dicobalt silicate (Fd-3m, No. 227) was studied in r2SCAN+U+rVV10, where its density equals 5.19 g/cm³ and its energy above competing phases equals 14 meV/atom. When it is measured, the density is 5.173 g/cm³ (γ (spinel), 296 K, X-ray diffraction).

Within r2SCAN+rVV10, AsH₂NaO₄ (Cc, No. 9) is found to have a density of 3.26 g/cm³, an energy above competing phases of 1 meV/atom and a cohesive energy of 3.99 eV/atom.

caesium hydride (Cmme, No. 67) was studied in DFT-r2SCAN, where its volume equals 42 Å³/atom. In the lab, CsH (Fm-3m) shows a volume of 32.40 Å³/atom (diffraction).

FeMnO₃ (R-3, No. 148) was studied in r2SCAN+U, where its largest atomic moment equals 3.85 μB, its magnetisation equals 0.23 T, its size of the spin polarisation at Fermi level equals 100 % and its lead of parallel spins over the best other order equals -202 meV per magnetic atom.

L21 GdInPd₂ was studied in DFT-r2SCAN, where its shear modulus equals 26.6 GPa and its Young's modulus equals 74 GPa.

La₂PtSi₂ (C2/m, No. 12) was studied in DFT-PBEsol, where its net moment equals 0.0 μB/atom.

CuLi₃S₂ (Ibam, No. 72) was studied in DFT-r2SCAN, where its energy of formation equals -1.2 eV/atom.

RbLi3Br4 (Pmn21) was studied in DFT-PBE, where its energy of formation equals -1.6 eV/atom.

Within DFT-r2SCAN, As₂CoFeTh (P4/nmm, No. 129) is found to have a volume of 17 Å³/atom.

cesium strontium iodide (P4/mmm, No. 123) was studied in rev-vdW-DF2, where its net moment equals 0.0 μB/atom.

Within r2SCAN+rVV10, NaRbS₃ (Cmc2₁, No. 36) is found to have a net moment of 0.0 μB/atom.

Cl₃CoO₆ (P2₁/m, No. 11) was studied in r2SCAN+U, where its density equals 2.51 g/cm³ and its energy above competing phases equals 59 meV/atom.

Within DFT-PBE, La₂STe₂ (Ibam, No. 72) is found to have a density of 5.55 g/cm³, an energy above competing phases of 65 meV/atom and a cohesive energy of 5.04 eV/atom.

N₂Sr₄Te (R-3m, No. 166) was studied in r2SCAN+rVV10, where its density equals 4.29 g/cm³, its energy above competing phases equals 189 meV/atom, its cohesive energy equals 3.79 eV/atom and its states at Fermi level equals 0.27 per eV per atom.

Fe₂Lu₃Na₅O₁₀ (C2/m, No. 12) was studied in the learned potential PET-OMATPES, at its own relaxed structure and not DFT's, where its volume in a learned potential, at its own relaxed structure equals 11.92 Å³ per atom, its formation energy in a learned potential, at its own relaxed structures equals -2.575 eV per atom and its energy above rivals in a learned potential, at its own relaxed structures equals 9 meV per atom.

Within DFT-r2SCAN, AlH₆Nd (R-3, No. 148) is found to have an energy of formation of -0.4 eV/atom.

KNi₃P₂ (P-3m1, No. 164) was studied in DFT-r2SCAN, where its density equals 4.82 g/cm³, its energy above competing phases equals 48 meV/atom, its cohesive energy equals 4.10 eV/atom and its states at Fermi level equals 0.31 per eV per atom.

barium zirconium selenide (Fddd, No. 70) was studied in r2SCAN+rVV10, where its energy of formation equals -1.8 eV/atom.

AcOI (P4/nmm) was studied in r2SCAN+rVV10, where its shear modulus equals 23 GPa and its Young's modulus equals 54 GPa.

Co₅Mo₇N₁₂ (P-31m, No. 162) was studied in DFT-r2SCAN, where its density equals 8.13 g/cm³, its cohesive energy equals 5.39 eV/atom and its states at Fermi level equals 0.107 per eV per atom.

C₂Mn₂Zr (P-3m1, No. 164) was studied in DFT-r2SCAN, where its density equals 6.87 g/cm³, its energy above competing phases equals 80 meV/atom, its cohesive energy equals 5.84 eV/atom and its states at Fermi level equals 0.37 per eV per atom.

Within r2SCAN+rVV10, Li2V5F12 (P-3) (remark: the magnetic order is undecided) is found to have a largest atomic moment of 2.24 μB and a lead of parallel spins over the best other order of -124 meV per magnetic atom.

CdO₁₂V₆Zn₂ (I-4, No. 82) was studied in r2SCAN+U, where its volume equals 11 Å³/atom.

Al₂O₅Si (C2/c, No. 15) was studied in DFT-HSE06, where its theoretical least direct gap equals 7.93 eV. Measurements on Al2O5Si (Pnma) find a band gap of 9.1 eV (single crystal, XPS valence edge plus core-level electron energy loss onset).